K4Nb2S11 (Pca2_1, no. 29) by PBE => lattice constant a 13.540 Å, lattice constant b 7.573 Å, lattice constant c 18.413 Å [expt.: a = 13.107, b = 7.471, c = 17.966 Å (293 K, diffraction, on the paper's own axes)]
CsCl-type YAg by PBE0 => lattice constant a 3.644 Å [expt.: a = 3.62 Å (CsCl type, 298 K)]
D8m pentavanadium trisilicide by r2SCAN => lattice constant a 9.361 Å, lattice constant c 4.702 Å [expt.: a = 9.431, c = 4.756 Å (tetragonal)]
Heusler Ni2HfAl by PBE+D3 => lattice constant a 6.032 Å [expt.: a = 6.081 Å (Cu2MnAl type)]